{"compound": "Mn2Zn2Nb2O9", "space_group": "P-3c1", "method": "PBE+U", "length of lattice vector a [angstrom]": 5.320, "cell parameter along the c axis [angstrom]": 14.62}
{"compound": "MoSi2", "space_group": "P6222", "system": "cell parameters taken from CrSi2", "method": "GGA-PBEsol", "remark": "without LO-TO splitting", "ω_max(Γ) [cm-1]": 502, "measured": "unstrained MoSi2 (I4/mmm): highest zone-centre phonon = 440 cm⁻¹ (Raman scattering)"}
{"compound": "Mg2H2O3", "system": "freestanding sheet, +1.5% in-plane biaxial strain", "method": "GGA-PBEsol", "ionisation energy [eV]": 3.8}
{"compound": "Cd4HgZnS6", "space_group": "Cm", "system": "P = 3 GPa", "method": "HSE06@PBE", "calculated direct band gap [eV]": 1.794}
{"compound": "Zn4Te3Se", "space_group": "P-43m", "method": "Stillinger-Weber (force field)", "atomic volume [Å^3/atom]": 27}
{"compound": "GeSi11", "space_group": "P3m1", "method": "GFN1-xTB (tight binding)", "elastic constant C33 [GPa]": 158.8, "elastic constant C44 [GPa]": 40.67}
{"compound": "Pb2HfNbO6", "space_group": "P4/mmm", "method": "MACE-MPA-0 (machine-learned potential)", "elastic constant C44 [GPa]": 39.38}
{"compound": "Ge2ZrTiO6", "space_group": "I4mm", "system": "P = 15 GPa", "method": "GGA-PBEsol", "atomic volume [Å^3/atom]": 12}
{"compound": "Sn3SiO8", "space_group": "R-3", "system": "+2% uniaxial strain along [11-20]", "method": "r²SCAN", "cell parameter along the c axis [angstrom]": 8.778, "crystal density [g cm⁻³]": 6.974, "mean nearest-neighbor separation [angstrom]": 1.907, "shortest center-to-vertex distance in the Sn coordination polyhedron [angstrom]": 2.002, "longest Sn–X distance (X = first-shell neighbor) [angstrom]": 2.183, "mean lateral strain ε_lat [%]": -0.526}
{"compound": "CdGeTeSe", "space_group": "P-6m2", "method": "rev-vdW-DF2", "formation energy per atom [eV/atom]": -0.1}
{"compound": "ordered Sc0.75In0.25N", "space_group": "C2/m", "system": "C2/m ordering, 42% unlike pairs", "method": "GGA-PBE", "atomic volume [Å^3/atom]": 12}
{"compound": "Si2Bi2O", "space_group": "I4/mmm", "system": "P = 1 GPa", "method": "MS2", "calculated band gap [eV]": 0.0}
{"compound": "In4PAsSb2", "space_group": "R3m", "method": "GGA-PBE", "atomic volume [Å^3/atom]": 32}
{"compound": "HfSnTe2Se2", "space_group": "C2", "method": "GGA-PBE", "remark": "doubtful", "hole effective mass mh* harmonically averaged over directions [m_0]": 0.734}
{"compound": "Y2FeC4", "space_group": "Ibam", "method": "GGA-PBE", "largest local magnetic moment (spin contribution) [Bohr magnetons]": 0.000}
{"compound": "ordered Sc0.75Al0.25N", "space_group": "I4/mmm", "method": "HSEsol", "calculated direct band gap [eV]": 1.363}